DFT results

We ran DFT (LDA) on MgZn2Te3 (11-20) (space group P3m1) (thickness t = 4.4 Å) and found that its computed Eg^dir is 2.442 eV.

When Ga2SeS (space group R3m) is calculated with PBE0@PBE, the computed Eg^dir is 2.441 eV.

We ran DFT-PBE on NaSnP (space group P63mc) and found that its computed Eg^dir is 1.372 eV.

When TaAs (100) (space group I41md) (thickness t = 3.5 Å) is calculated with DFT-PBE (remark: doubtful: the gap is so narrow that the bands may be crossed or inverted), the computed Eg^dir is 0.166 eV.

When KF (001) (space group Fm-3m) (thickness t = 10.8 Å) is calculated with PBE0@PBE, the computed Eg^dir is 7.771 eV. Experiment gives bulk KF (rocksalt, Fm-3m) a band gap of 10.7 eV.

When Ge2AsP (space group Cm) is calculated with DFT (LDA), the computed Eg^dir is 0.272 eV.

When CaCdS2O8 (010) (space group Amm2) (thickness t = 3.5 Å) is calculated with HSE06@PBE, the computed Eg^dir is 5.146 eV.

When the (001) surface of CsI3 (space group Pnma) (15.7 Å film) is calculated with DFT-PBE, the computed Eg^dir is 1.930 eV. Experiment gives bulk CsI3 (Pnma) a band gap of 1.79 eV (single crystal).